compound & space group & case & functional & remark & result & observed \\
\hline
GaInScBN$_{4}$ & P2/m, no. 10 & - & PET-OMat-S (machine-learned potential) & - & minimum optical phonon frequency ω$_{min}$ at the Γ point (imaginary modes negative) 42.86 cm-1 & - \\
HfZrGe2O8 & P2 & +3.38% shear strain between [010] and [001] & DFT (r2SCAN) & - & directionally averaged hole effective mass (harmonic mean) 1.701 m_0; energy relative to the unstrained structure 2.228 meV/atom; τ$_{shear}$ 1.930 GPa & - \\
Hf2ZrMoSi4 & Pmmm & - & PET-OMAD-S (machine-learned potential) & - & cell volume per atom 16.5 Å³ per atom & - \\
Co$_{2}$RuV$_{3}$Si$_{3}$ & Imm2, no. 44 & ε$_{biax}$ = +2.4% in the (001) plane, all other strains zero & CHGNet 0.3.0 (machine-learned potential) & - & energy relative to the unstrained structure 17.63 meV/atom; mean in-plane stress (negative in compression) 7.923 GPa & - \\
cubic perovskite MoCaO$_{3}$ & - & - & DFT (PBEsol) & - & cell volume per atom 11.9 Å³ per atom & MoCaO3 (Pnma): volume 11.84 Å³/atom (diffraction) \\
PbBr2 & P63mc & - & DFT (LDA) & - & cell volume per atom 32.2 Å³ per atom & PbBr2 (Pnma): volume 30.32 Å³/atom (diffraction) \\
corundum vanadium sesquioxide & - & - & DFT (PBEsol) & not the ground state & cell volume per atom 9.4 Å³ per atom & volume 9.91 Å³/atom (diffraction) \\
V$_{2}$LuBaO$_{6}$ & Cmmm, no. 65 & - & PBE+U & - & magnetic moment 0.00 Bohr magnetons per atom & - \\
ordered In$_{0.25}$Ga$_{0.75}$Se$_{0.25}$S$_{0.75}$ & P3m1, no. 156 & - & DFT (LDA) & - & directionally averaged hole effective mass (harmonic mean) 0.297 m_0 & - \\
NbSSe & - & atomically thin sheet, in-plane ε$_{xx}$ = ε$_{yy}$ = +2% & PET-OMat-S (machine-learned potential) & - & energy relative to the unstrained structure 9.376 meV/atom; average in-plane stress σ$_{2D}$ (+ tensile, − compressive) 2.068 N/m & - \\
Ga$_{2}$RhRu & P4/mmm, no. 123 & - & PET-OMat-S (machine-learned potential) & - & bulk modulus B 189 GPa & - \\
ordered NiGe$_{0.5}$Si$_{0.5}$ & Pm, no. 6 & - & LAK & - & near-Fermi-level density of states (DOS, window half-width ≈ 0.4 eV) 0.306 states/eV per atom & - \\
Ge$_{2}$HfSiN$_{4}$O$_{2}$ & P1, no. 1 & - & DFT (PBE) & - & longest Ge–neighbour distance in the first coordination sphere 1.886 Å & - \\
RbLiO8Br2 & R3m & - & PBE+D3(BJ) & doubtful & directionally averaged hole effective mass (harmonic mean) 4.308 m_0 & - \\
NiZrCo$_{6}$Ge$_{5}$ & P$\bar{6}$m2, no. 187 & - & DFT (PBEsol) & - & enthalpy of formation -0.30 eV per atom & - \\
NbY & Cm, no. 8 & - & DFT (PBE) & - & shortest interatomic distance involving Nb 2.600 Å & - \\